{"formula": "tetragonal scheelite VBiO4", "sg": "I4_1/a", "case": "(001) face, 5.8-Å-thick slab", "xc": "optB86b-vdW", "electron affinity [eV]": 4.77}
{"formula": "Li2RbH3", "sg": "P-3m1", "case": "Mg_Li center, 1 in every 8 substituted", "xc": "HSE06", "remark": "doubtful", "net spin moment of the cell [μB]": 0.000, "largest spin moment on one atom [μB]": 0.000}
{"formula": "ordered BeSi0.5Ge0.5As2", "sg": "I-4", "case": "Ge_Be (q = 0) center (site 2 of 2), simulation box of 32 atoms", "xc": "PBE", "mean outward shift of the defect site's first shell of neighbours [Å]": 0.232, "largest shift of a host atom [Å]": 0.232}
{"formula": "NiCoTiSi2", "sg": "I-4m2", "case": "(100) face, 7.1-Å-thick slab", "xc": "LDA", "calculated band gap [eV]": 0.00}
{"formula": "wurtzite CdTe", "case": "H_i (q = 0) center, supercell of 36 atoms, under tellurium-rich conditions", "xc": "PBE", "remark": "doubtful", "defect formation energy [eV]": 1.63}
{"formula": "TlLiNa2Te3", "sg": "P4/mmm", "xc": "MACE-MPA-0 (machine-learned potential)", "energy of formation [eV/atom]": -0.56}
{"formula": "Li2FeCoP2", "sg": "P-4m2", "case": "Cu substituting for Li, 1 in 8", "xc": "LDA", "remark": "doubtful: it includes the strain energy of another functional's geometry", "substitution energy [eV]": 1.21}
{"formula": "ReMo3S5Se3", "sg": "Pm", "xc": "LDA", "density of states within about 0.4 eV of the Fermi level [states/eV per atom]": 0.251}
{"formula": "ordered Na0.5Li0.5NbO3", "sg": "R3", "case": "Li_i (q = 0) center, simulation box of 40 atoms", "xc": "r2SCAN", "largest shift of a host atom [Å]": 0.408}
{"formula": "epsilon-Lu2S3", "case": "(0001) face, 6.0-Å-thick slab", "xc": "HSE06@PBE", "electron affinity [eV]": 2.40}
{"formula": "Cd3Zn3S4Se2", "sg": "P3m1", "case": "neutral Zn vacancy (site 3 of 3), 36-atom cell", "xc": "PBEsol", "mean outward shift of the defect site's first shell of neighbours [Å]": -0.108, "largest shift of a host atom [Å]": 0.246}
{"formula": "1T-NiTe2", "sg": "P-3m1", "case": "(10-10) surface, 13.3 Å film", "xc": "PBE", "work function [eV]": 4.75, "measured": "NiTe2 (P-3m1): work function 4.5 eV (single crystal, (0001) face, 300 K, low-energy cutoff in two-photon photoemission)"}